BaSr3Mg2As4 (Cm) was studied in GGA-PBEsol (remark: doubtful), where its mean electronic relative permittivity equals 9.123 and its long-wavelength refractive index (mean over directions) equals 3.020.

Within GGA-PBEsol, ordered Sn0.3Si0.7 (No. 119) (+3% uniaxial strain along [110], other dimensions held) is found to have a calculated band gap of 0.00 eV.

ScSb2Se3SBr (No. 8) was studied in r²SCAN, where its mean electronic relative permittivity equals 8.818 and its long-wavelength refractive index (mean over directions) equals 2.970.

Within LDA, RbLiZnF6 (No. 149) (-0.75% uniaxial strain along [0001]) is found to have a lowest optical phonon at the zone centre (negative if imaginary) of -39.14 cm⁻¹.

NbRu3Si4 (No. 146) (on the lattice of NbCo3Si4) was studied in LDA, where its density of states within about 0.2 eV of the Fermi level equals 0.490 states/eV per atom.

MgZnSi2O6 (No. 23) was studied in SevenNet-0 (machine-learned potential), where its volume equals 14.4 Å³/atom.

Ni2MnCu (No. 15) was studied in AM05 (remark: not the ground state), where its magnetic moment equals 1.10 μB/atom.

Within rVV10, MnZnS2 (No. 115) is found to have a bulk modulus of 30 GPa.

Ca2Pd2Zn (No. 12) was studied in r²SCAN, where its density of states within about 0.4 eV of the Fermi level equals 0.388 states/eV per atom.

Pd3Nb2O8 (No. 2) was studied in GGA-PBEsol, where its formation energy equals -1.52 eV/atom.

LiZn2InO4 (I-42m) was studied in GGA-PBEsol (remark: doubtful), where its mean electronic relative permittivity equals 4.751, its mean lattice thermal conductivity at 300 K equals 14.26 W/(m K), its lattice thermal conductivity across the c axis at 300 K equals 14.06 W/(m K), its lattice thermal conductivity along the c axis at 300 K equals 14.67 W/(m K), its mean lattice thermal conductivity at 300 K with a single isotope of each element equals 14.63 W/(m K) and its long-wavelength refractive index (mean over directions) equals 2.180.

As measured, Fe3Pt (Pm-3m) has an ordered moment of 2.7 μB (Cu3Au type, for Fe, 4.2 K, atomically ordered). L12 Fe3Pt (No. 221) was studied in r²SCAN, where its density of states within about 0.2 eV of the Fermi level equals 0.943 states/eV per atom, its mean Fermi velocity equals 3.086 10⁵ m/s, its spin polarisation near the Fermi level equals -79.49 % and its largest spin moment on one atom equals 3.089 μB.

Zr4Sn2CN (P-3m1) was studied in PET-OMat-S (machine-learned potential), where its shear modulus (Hill average) equals 70.65 GPa, its Young's modulus (Hill average) equals 179.3 GPa, its elastic constant C11 equals 208.3 GPa, its elastic constant C12 equals 88.95 GPa, its elastic constant C13 equals 83.72 GPa and its elastic constant C33 equals 234.4 GPa.

Within PET-OMAD-S (machine-learned potential), TiTa2Nb3 (No. 123) is found to have a formation energy of 0.03 eV/atom.

Within PBEsol+SOC, CsCl-type RhIn (No. 221) is found to have a density of states within about 0.2 eV of the Fermi level of 0.628 states/eV per atom.

ScMgPt2Al (No. 119) was studied in HSE06, where its lowest optical phonon at the zone centre (negative if imaginary) equals 90.29 cm⁻¹.

W2NbSi6 (No. 69) was studied in r²SCAN, where its formation energy equals -0.35 eV/atom.

Within rev-vdW-DF2, tau-MnAl (No. 123) is found to have a lowest optical phonon at the zone centre (negative if imaginary) of 287.3 cm⁻¹.

Within AFQMC, BaSrPCl (No. 160) is found to have a cohesive energy of 4.007 eV/atom.

Within r²SCAN, Ga3AlP3Sb (Cm) is found to have a formation energy of -0.45 eV/atom.

Within GGA-PBEsol, La2Ir2Ni (No. 71) (+3% biaxial strain in the (001) plane) is found to have a density of states within about 0.2 eV of the Fermi level of 0.509 states/eV per atom, an energy relative to the unstrained cell of 24.99 meV/atom and a mean in-plane stress, positive in tension of 6.298 GPa.

Within TM, Zr2Pt2GaSb (I-42d) (+2.4% uniaxial strain along [110]) is found to have a calculated band gap of 0.88 eV.

In the lab, unstrained TiIrGe (Pnma) shows a band gap of 0 eV (a metal, no gap). Within HSE06, TiIrGe (No. 187) (+1.5% uniaxial strain along [0001]) is found to have a calculated band gap of 0.00 eV.

Within GGA-PBEsol, Pb2Ge3C (Cm) (at 2 GPa) is found to have a lowest optical phonon at the zone centre (negative if imaginary) of 34.46 cm⁻¹.

YZn3Ni2 (No. 65) was studied in LDA (remark: doubtful: it includes the strain energy of another functional's geometry), where its formation energy equals -0.37 eV/atom.

Mg2CdZnTe4 (Pmm2) was studied in r2SCAN+D3(BJ)-ATM, where its static dielectric constant equals 8.8.

Within optB88-vdW, L12 TiIr3 (No. 221) (remark: without LO-TO splitting) is found to have a highest zone-center phonon of 196 cm-1.

Within GGA-PBEsol, Ti3V3Mo2WCo3 (No. 44) is found to have a longitudinal speed of sound in a polycrystal of 6.299 km/s, a transverse speed of sound in a polycrystal of 3.355 km/s and an elastic Debye temperature of 471.5 K.

ZnSnCl6 (No. 148) (on the lattice of CdSnCl6) was studied in r²SCAN, where its mean distance to the nearest neighbour equals 2.487 Å and its mean distance from the Zn site to its 6 nearest neighbours equals 2.511 Å.

BaSc2Ag3 (No. 123) was studied in r²SCAN, where its density equals 6.477 g/cm³, its mean distance to the nearest neighbour equals 3.021 Å, its lattice constant a equals 3.576 Å, its lattice constant c equals 11.04 Å and its mean distance from the Sc site to its 14 nearest neighbours equals 3.221 Å.

LiPtGa2 (No. 225) was studied in PET-OMAD-S (machine-learned potential) (remark: without LO-TO splitting), where its highest zone-center phonon equals 344 cm-1.

Within GGA-PBEsol, BiAuF6 (No. 225) (remark: doubtful: a missing or small moment may come from starting with too little spin, or none) is found to have a lowest optical phonon at the zone centre (negative if imaginary) of 36.06 cm⁻¹.